Simulation summary

CsKNbCl6 in P-31c by r2SCAN+rVV10 shifted to the HSE06 gap => static refractive index n(0) 1.69, high-frequency dielectric constant ε∞ 2.87, n(589 nm) 1.68, optical anisotropy Δn in the long-wavelength limit 0.018, birefringence at a wavelength of 589 nm 0.045, direct optical absorption onset E_onset at 1 μm⁻¹ 1.76 eV
GdBrF2 in R-3m by r2SCAN+rVV10 shifted to the HSE06 gap => static refractive index n(0) 1.75, high-frequency dielectric constant ε∞ 3.07, n(589 nm) 1.77, optical anisotropy Δn in the long-wavelength limit 0.008, birefringence at a wavelength of 589 nm 0.009, Vd 58
Eu(CO3)F in C2 by r2SCAN shifted to the HSE06 gap => static refractive index n(0) 2.03, high-frequency dielectric constant ε∞ 4.11, n(589 nm) 2.46, optical anisotropy Δn in the long-wavelength limit 0.489, birefringence at a wavelength of 589 nm 0.998, direct optical absorption onset E_onset at 1 μm⁻¹ 2.25 eV
GaPO4 in I-4, no. 82 by r2SCAN shifted to the HSE06 gap => static refractive index n(0) 1.52, high-frequency dielectric constant ε∞ 2.32, n(589 nm) 1.53, optical anisotropy Δn in the long-wavelength limit 0.011, birefringence at a wavelength of 589 nm 0.011, Vd 74 [observed: GaPO4 (P3121): electronic permittivity 2.57 (optical); GaPO4 (cristobalite type): refractive index 1.56 (at 589 nm)]